{"compound": "galena (lead sulfide)", "space_group": "Fm-3m, cubic", "system": "+1.2% [001] uniaxial strain", "method": "revPBE", "V/N [Å³ per atom]": 28.2, "experiment": "unstrained PbS (Fm-3m): volume 25.86 Å³/atom (120 K, diffraction)"}